{"formula": "Hf2AlSn", "sg": "P21/m", "xc": "DFT (r2SCAN)", "D(EF) [per eV per atom]": 0.44}
{"formula": "orthorhombic Ba4Ag3Ga", "sg": "Pmm2", "xc": "DFT (r2SCAN)", "imaginary part of the dielectric constant due to interband transitions at 3 eV": 6.3, "imaginary part of the dielectric constant due to interband transitions at 5 eV": 3.6}
{"formula": "tetragonal AuAlSe2", "sg": "I-42m", "xc": "r²SCAN+rVV10", "volume per atom [Å³ per atom]": 25.4}
{"formula": "tetragonal CuCoCrO4", "sg": "P4_122", "xc": "r²SCAN+U", "valence band effective density of states Nv at 300 K [cm⁻³]": 6.6e+20, "energy offset ΔE to the next same-spin valence band [eV]": 0.00, "energy spacing ΔE between the α- and β-spin valence-band tops [eV]": 0.60}
{"formula": "tetragonal BaCaSn", "sg": "P4/nmm", "xc": "r²SCAN shifted to the HSE06 gap", "theoretical blueshift of the absorption onset from the bandgap [eV]": 0.03, "lowest photon energy with direct absorption coefficient α_dir ≥ 10 μm⁻¹ [eV]": 1.48, "optical absorption coefficient for vertical transitions at a wavelength of 589 nm [per μm]": 47, "limiting efficiency of a 0.5-micrometre-thick solar cell based on the direct absorption spectrum [%]": 20.3}
{"formula": "tetragonal La6InAl", "sg": "P4/mmm", "xc": "DFT (r2SCAN)", "average Bader volume of La [Å³]": 29.6, "average Bader volume of In [Å³]": 40.5, "average Bader volume of Al [Å³]": 36.8}
{"formula": "tetragonal Fe2As", "sg": "P4/nmm", "xc": "DFT (r2SCAN)", "bulk elastic modulus [GPa]": 106, "experiment": "bulk modulus 168.6 GPa (high-pressure synchrotron X-ray diffraction)"}
{"formula": "rhombohedral KErO2", "sg": "R-3m", "xc": "hybrid DFT (HSE06)", "remark": "4f levels left out", "theoretical minimum direct energy gap [eV]": 5.69}
{"formula": "hexagonal SrGa2As2", "sg": "P6_3/mmc", "xc": "DFT (r2SCAN)", "strontium electric field gradient (Vzz) [×10²¹ V/m²]": -0.32, "EFG asymmetry parameter η at the Sr site": 0.00, "unsigned quadrupole coupling constant (QCC) of Sr [MHz]": 2.35, "highest NQR transition frequency for Sr [MHz]": 0.392, "gallium electric field gradient (Vzz) [×10²¹ V/m²]": -6.48, "EFG asymmetry parameter η at the Ga site": 0.00}
{"formula": "tetragonal Y2CoAuC", "sg": "P4/mmm", "xc": "DFT (r2SCAN)", "elastic modulus c11 [GPa]": 219, "elastic modulus c12 [GPa]": 53.8, "elastic modulus c13 [GPa]": 49.7, "elastic modulus c33 [GPa]": 300, "elastic modulus c44 [GPa]": 40.0, "elastic modulus c66 [GPa]": 41.5}
{"formula": "ScMn3Rh3P4", "sg": "P-6m2", "xc": "DFT (r2SCAN)", "remark": "metallic, and in good metals electrons carry most of the heat", "Pugh ratio (K/G)": 1.67, "vl [km/s]": 6.01, "speed of sound (transverse waves) [km/s]": 3.46, "mean sound speed [km/s]": 3.85, "Debye characteristic temperature [K]": 476, "theoretical minimum κL [W/(m·K)]": 1.2}
{"formula": "BaSr2GaO4F", "sg": "I4/mcm", "xc": "GW (G0W0@r²SCAN)", "theoretical band gap Eg [eV]": 6.57}
{"formula": "rhombohedral Pr3Mn2Sb3O14", "sg": "R-3m", "case": "antimony-121 Mössbauer spectra", "xc": "DFT (r2SCAN)", "isomeric shift of Sb referred to InSb [mm/s]": 7.86, "Sb Mössbauer quadrupole coupling constant e²qQ [mm/s]": 6.76, "antimony electric field gradient (Vzz) [×10²¹ V/m²]": -15.4, "EFG asymmetry parameter η at the Sb site": 0.03}
{"formula": "triclinic C10H12MnO4P", "sg": "P-1", "xc": "r²SCAN+rVV10", "n-type DOS effective mass [m0]": 7.2, "electron effective density of states (Nc) at 300 K [cm⁻³]": 4.8e+20, "spacing of the two lowest CBs [eV]": 0.29, "hole DOS effective mass [m0]": 20, "valence band effective density of states Nv at 300 K [cm⁻³]": 2.2e+21, "energy separation between the two highest valence bands [eV]": 0.38}
{"formula": "monoclinic Mg3Au2Ga4", "sg": "C2/m", "xc": "DFT (r2SCAN)", "Au 5d PDOS at EF (states/eV/Au atom)": 0.062, "Ga 4s PDOS at EF (states/eV/Ga atom)": 0.046, "Ga 4p PDOS at EF (states/eV/Ga atom)": 0.43}
{"formula": "ScRhO3", "sg": "P21/c", "xc": "DFT (r2SCAN)", "band gap pressure coefficient [meV/GPa]": 13.4, "theoretical band gap volume deformation potential [eV]": -2.82, "theoretical direct band gap deformation potential ∂Eg,dir/∂ln V [eV]": -2.96, "hydrostatic bulk modulus [GPa]": 211}